{"compound": "monoclinic In3GaSe2S2", "space_group": "No. 6", "method": "PBE+D3(BJ)", "density ρ [g/cc]": 4.987, "average distance from each atom to its closest neighbor [Å]": 2.504, "unit-cell edge length a [Å]": 6.730, "unit-cell edge length b [Å]": 3.877, "unit cell dimension c [Å]": 8.455, "conventional-cell β [degrees]": 106.2}
{"compound": "InGaN2", "space_group": "Pmc21", "system": "(010) surface, 11.7 Å film", "method": "PBEsol", "E_surf [J/m²]": 1.55}
{"compound": "orthorhombic RuCuAl12", "space_group": "No. 38", "system": "substitutional Cd on the Al site (next to 9 Al and 2 Ru), substitution level 1/48", "method": "r2SCAN+D3(BJ)-ATM", "remark": "doubtful: it includes the strain energy of another functional's geometry", "substitutional energy [eV]": 0.67}
{"compound": "orthorhombic ordered Hf0.25Ti0.75O2", "space_group": "No. 21", "system": "substitutional Cl on the O site (site 2 of 3), substitution level 1/24", "method": "LDA", "remark": "doubtful", "net spin magnetic moment per cell [μB]": 0.235, "maximum site-projected spin moment [μB]": 0.037}
{"compound": "Pb2Sn2Se3S", "system": "atomically thin sheet", "method": "PW91", "remark": "doubtful: it includes the strain energy of another functional's geometry", "ΔE_mix vs. isostructural 2D PbSnS2 and 2D PbSnSe2 [meV/atom]": 14.37}
{"compound": "trigonal LaY2LuO6", "space_group": "No. 156", "method": "PBEsol", "unit-cell edge length a [Å]": 3.692, "unit cell dimension c [Å]": 11.64}
{"compound": "rhombohedral ZnGeN2 (11-20)", "space_group": "No. 160", "system": "6.4 Å thick", "method": "BLYP", "ionization potential (IP) [eV]": 5.35}
{"compound": "AuSn3", "space_group": "P4/mmm", "system": "(110) surface, 4.2 Å film", "method": "LDA", "remark": "doubtful: it includes the strain energy of another functional's geometry", "E_surf [J/m²]": 0.66}
{"compound": "trigonal CdHgSSe", "space_group": "No. 156", "system": "neutral missing Cd atom, 36-atom simulation cell, with respect to the elemental phases", "method": "PBE", "ΔEf [eV]": 3.08}
{"compound": "NaMg4Sc", "space_group": "F-43m", "system": "neutral C interstitial, 24-atom cell, from the pure elements", "method": "PBEsol", "ΔEf [eV]": 0.90}
{"compound": "ZrTiO4", "space_group": "I-4m2", "system": "(100) surface, 9.7 Å film", "method": "HSE06", "E_vac − E_CBM [eV]": 3.44}
{"compound": "MoSSe", "system": "N substituting for S in a sheet, under +1% of biaxial strain in its plane, 1 in 12", "method": "HSE06", "remark": "doubtful", "E_vac − E_CBM [eV]": 4.74}
{"compound": "tetragonal ordered CdSe0.5S0.5", "space_group": "No. 115", "system": "neutral S antisite on the Se site (site 1 of 2), 24-atom simulation cell, with respect to the elemental phases", "method": "MS2", "remark": "doubtful: it includes the strain energy of another functional's geometry", "ΔEf [eV]": -0.13}
{"compound": "FeN", "space_group": "I-4m2", "system": "Se substituting for N, under +2.4% of biaxial strain in the (001) plane, 25% Se", "method": "SCAN", "average DOS within approximately ±0.4 eV of the Fermi level [states/eV per atom]": 0.691}
{"compound": "orthorhombic BaSrCeSnO6", "space_group": "No. 47", "method": "PBEsol", "remark": "doubtful", "reciprocal of the direction-averaged inverse hole effective mass [m_e]": 0.902}
{"compound": "trigonal Te", "space_group": "P3121", "system": "(0001) surface, 13.9 Å film", "method": "r2SCAN+rVV10", "E_vac − EF [eV]": 4.87, "measured": "Te (hexagonal, P3121): work function 4.95 eV"}
{"compound": "cubic Cs2CaHgF6", "space_group": "No. 225", "method": "rSCAN", "remark": "doubtful: it includes the strain energy of another functional's geometry", "enthalpy of mixing ΔH_mix from the Pm-3m end members CsHgF3 and CsCaF3 [meV/atom]": 1.065}
{"compound": "orthorhombic Cd3SSeTe (100)", "space_group": "No. 44", "system": "4.4 Å thick", "method": "r2SCAN", "computed minimum vertical band gap [eV]": 1.968}
{"compound": "rhombohedral ScAlCTe (11-20)", "space_group": "No. 160", "system": "11.4 Å thick", "method": "PBE", "ionization potential (IP) [eV]": 4.38}
{"compound": "cubic NbCd3 (111)", "space_group": "No. 221", "system": "9.8 Å thick", "method": "PBEsol", "E_surf [J/m²]": 1.50}
{"compound": "rhombohedral In7Sb7S7P2Te12", "space_group": "No. 146", "system": "dopants far apart", "method": "r2SCAN+D3(BJ)", "unit-cell edge length a [Å]": 10.71, "unit cell dimension c [Å]": 29.46, "shortest P–P distance [Å]": 7.098}
{"compound": "triclinic ordered Ge0.4Si0.6", "space_group": "No. 2", "system": "substitutional As on the Ge site (next to 2 Ge and 2 Si), substitution level 1/16", "method": "PBE", "substitutional energy [eV]": 0.47}
{"compound": "monoclinic InGaAl2Sb4 (010)", "space_group": "No. 8", "system": "8.8 Å thick", "method": "HSE06", "E_vac − E_CBM [eV]": 3.79}
{"compound": "NiSb2", "space_group": "Pnnm", "method": "r2SCAN", "unit-cell edge length a [Å]": 5.212, "unit-cell edge length b [Å]": 6.309, "unit cell dimension c [Å]": 3.855, "measured": "a = 5.184, b = 6.318, c = 3.481 Å (diffraction, on the paper's own axes)"}
{"compound": "SnSi5C2", "space_group": "Cm", "system": "(010) surface, 3.6 Å film", "method": "r2SCAN", "E_vac − E_CBM [eV]": 4.16}
{"compound": "tetragonal CuSnS2", "space_group": "No. 99", "system": "atomically thin sheet, 1 layer thick", "method": "LDA", "remark": "doubtful", "E_vac − EF [eV]": 5.53}
{"compound": "AlTaO4", "space_group": "I41md", "system": "(110) surface, 9.2 Å film", "method": "PBE", "E_surf [J/m²]": 1.00}
{"compound": "orthorhombic ordered In0.6Al0.4As", "space_group": "No. 44", "method": "PET-OMAD-S (machine-learned potential)", "ΔEf [eV/atom]": -0.28}
{"compound": "zinc-blende GaAs", "space_group": "F-43m", "system": "neutral Ga vacancy, 32-atom cell", "method": "r2SCAN", "remark": "doubtful: the moment doesn't fit the electron count, so bands are partly filled on this k-mesh", "net spin magnetic moment per cell [μB]": 1.889, "maximum site-projected spin moment [μB]": 0.168}
{"compound": "cubic TiNbRu2 (110)", "space_group": "No. 225", "system": "4.4 Å thick", "method": "PET-MAD-S 1.6 (machine-learned potential)", "E_surf [J/m²]": 2.27}
{"compound": "trigonal ordered GaAs0.5Sb0.5 (11-20)", "space_group": "No. 156", "system": "10.6 Å thick", "method": "PBEsol", "computed band-gap energy [eV]": 0.71, "measured": "bulk GaAs0.5Sb0.5 (alloy, F-43m): band gap 0.81 eV"}
{"compound": "B31 RhGe (001)", "system": "6.5 Å thick", "method": "vdW-DF-cx", "E_vac − EF [eV]": 4.82}